* intermetallic Ti2MoAl2 in Amm2, orthorhombic: GGA-PBEsol energy of formation -0.25 eV/atom
* Mg2CdS2Se in Cmc21, orthorhombic: AM05 energy of formation -1.06 eV/atom
* Y2Ni2Si (yttrium nickel silicide) in Immm, orthorhombic: r²SCAN energy of formation -0.66 eV/atom
* In4NPSb2 in I-4, tetragonal: HSE energy of formation -0.07 eV/atom
* YVS4 (yttrium vanadium sulfide) in P-1, triclinic: DFT-LDA energy of formation -1.40 eV/atom
* Bi4Se3O4 in Amm2, orthorhombic: GGA-PBEsol energy of formation -0.90 eV/atom
* Ta3MoAl2C2 (tantalum molybdenum aluminum carbide) in P3m1, trigonal: PET-OMAD-S (machine-learned potential) energy of formation -0.49 eV/atom
* Ca4AuCu in I422: DFT-LDA (remark: doubtful: it includes the strain energy of another functional's geometry) energy of formation -0.30 eV/atom
* antimony pentoxide (Sb2O5) in C2/c, monoclinic: r2SCAN+D3(BJ)-ATM energy of formation -1.46 eV/atom; vs observed: formation enthalpy -1.425 eV/atom (291 K)
* CaInAlCl2F4 in C2: r²SCAN energy of formation -2.97 eV/atom
* RbAuSe2 in P4/mbm: r2SCAN+rVV10 (remark: doubtful: it includes the strain energy of another functional's geometry) energy of formation -0.70 eV/atom
* Na2PdH6 in Fm-3m: MS0 energy of formation -0.30 eV/atom
* Au2Cu2TiS4 in I-42m: GGA-PBEsol energy of formation -0.47 eV/atom
* intermetallic RbSrMg4 in F-43m, cubic: r2SCAN+D3(BJ) (remark: doubtful: it includes the strain energy of another functional's geometry) energy of formation 0.09 eV/atom
* intermetallic Ti2NbAl3 in P-3m1, trigonal: r²SCAN energy of formation -0.31 eV/atom
* Ta2Hf2Ru in I4/mmm: BLYP energy of formation -0.13 eV/atom
* Ba2BO3Br in P321: DFT-LDA energy of formation -2.88 eV/atom
* Ge3Sn3C2 in R3m: GGA-PBEsol energy of formation 0.44 eV/atom
* CsKNa2Te2 (cesium potassium sodium telluride) in P4mm, tetragonal: rSCAN (remark: doubtful: it includes the strain energy of another functional's geometry) energy of formation -1.17 eV/atom
* ZrPtGe (zirconium platinum germanide) in P63mc, hexagonal: HSE (remark: doubtful: it includes the strain energy of another functional's geometry) energy of formation -1.14 eV/atom
* PtCu2Al in P2/m: DFT-LDA energy of formation -0.43 eV/atom
* intermetallic NiCuAl in Amm2, orthorhombic: SevenNet-l3i5 (machine-learned potential) energy of formation -0.26 eV/atom
* Cu2TeI6 in R-3: PET-OMat-S+D3(BJ) (machine-learned potential) energy of formation -0.38 eV/atom
* AgPbInS3 (silver lead indium sulfide) in Cm, monoclinic: r²SCAN energy of formation -0.54 eV/atom
* intermetallic LiZn2GaMg in I-4m2, tetragonal: PET-MAD-S 1.6 (machine-learned potential) energy of formation -0.06 eV/atom
* TaNi6Cd in P4/mmm: N12 energy of formation -0.20 eV/atom
* MgAgF4 (magnesium silver fluoride) in I4/mcm, tetragonal: r2SCAN+SOC energy of formation -2.43 eV/atom
* VTaP2 in Pmc21: HSE energy of formation -0.91 eV/atom
* CaCo2SiP in I4mm, tetragonal: PET-OMat-S (machine-learned potential) energy of formation -0.77 eV/atom
* M'-yttrium tantalate in P2/c, monoclinic: DFT-LDA (remark: doubtful: it includes the strain energy of another functional's geometry) energy of formation -3.66 eV/atom; vs observed: formation enthalpy -2067 kJ/mol, or -3.571 eV/atom (M' monoclinic, powder, 298 K, oxide melt solution calorimetry with literature oxide enthalpies)
* SrMgGa2 in Fm-3m: MACE-MPA-0 (machine-learned potential) energy of formation -0.27 eV/atom
* RbMnSe2 (rubidium manganese selenide) in I-4m2, tetragonal: GGA-PBEsol energy of formation -0.62 eV/atom